With r2SCAN+rVV10, we obtain for substitutional Bi on the Al site (6-fold site) in Al2O5Si (space group Pnnm) (1 in 8) a calculated largest energy gap near the Fermi level of 4.079 eV and a calculated energy of the lowest unoccupied state relative to the highest occupied state of 4.079 eV. In experiments on undoped Al2O5Si (andalusite, Pnnm), the band gap is 9.2 eV (300 K, normal-incidence specular reflectance). Calculations on a (10-10) slab of Al3MnZr3Si2 (space group P-62m) (11.4 Å thick layer) with DFT-r2SCAN yield a work function φ of 3.66 eV. With EAM (force field), we obtain for Co3Fe2Ni2 (space group Cm) an atomic volume of 11.2 A^3/atom. With DFT-HSE06, we obtain for a (110) slab of GaFe2Mn (space group Fm-3m) (6.0 Å thick layer) (remark: not the ground state; doubtful) a work function φ of 4.54 eV. With DFT-HSE06, we obtain for the (11-20) surface of VNiGa (space group P63/mmc) (4.1 Å film) a calculated energy gap of 0.00 eV. With PET-OMat-S (machine-learned potential), we obtain for BaMgAuZn (space group R3m) a lowest zone-center optical phonon frequency (negative if imaginary) of 55.19 cm⁻¹. With PET-MAD-S 1.6+D3(BJ) (machine-learned potential), we obtain for the (10-10) surface of Be3ZnCd2Se3Te3 (space group P31m) (18.3 Å film) a surface energy γ of 0.46 J/m². With DFT-PBEsol, we obtain for a (100) slab of ordered RbCl0.8I0.2 (space group C2/m) (6.8 Å thick layer) an IP of 4.98 eV. Calculations on a (010) slab of ordered CdS0.75Te0.25 (space group Cm) (4.2 Å thick layer) with BLYP (remark: doubtful: it includes the strain energy of another functional's geometry) yield a surface energy γ of 0.15 J/m². Calculations on a (010) slab of CdRbGeAs2 (space group P-1) (15.6 Å thick layer) with DFT-HSE06 yield a mean NN distance of 2.688 Å, a distance between the top and bottom atomic planes of the slab of 13.96 Å and a minimum distance between any two atoms of 2.436 Å. Calculations on the (11-20) surface of HfNi2As2 (space group P-3m1) (7.9 Å film) with DFT-PBEsol yield a work function φ of 4.60 eV. Calculations on a (110) slab of CuPd2Sc3 (space group P4/mmm) (4.6 Å thick layer) with r2SCAN+D3(BJ) yield a N(E) within ~0.2 eV of EF of 0.862 states/eV per atom. Calculations on Cd4Mg2Te3Se3 (space group P1) with DFT-HSE06 yield a calculated energy gap of 1.91 eV. Calculations on orthorhombic cadmium stannate with DFT-r2SCAN yield an atomic volume of 12.7 A^3/atom. Experiment gives it a volume of 12.51 Å³/atom (diffraction). Calculations on an As atom occupying a Ge lattice site (As_Ge) (site 2 of 7) in Sn2Si5Ge7 (space group P1) (1/14 substitution) with DFT-HSE06 yield a calculated largest energy gap near the Fermi level of 0.798 eV and a calculated energy of the lowest unoccupied state relative to the highest occupied state of 0.000 eV. Calculations on a (11-20) slab of GaCuNiLa (space group R3m) (8.4 Å thick layer) with MS-B86bl yield a N(E) within ~0.2 eV of EF of 0.776 states/eV per atom.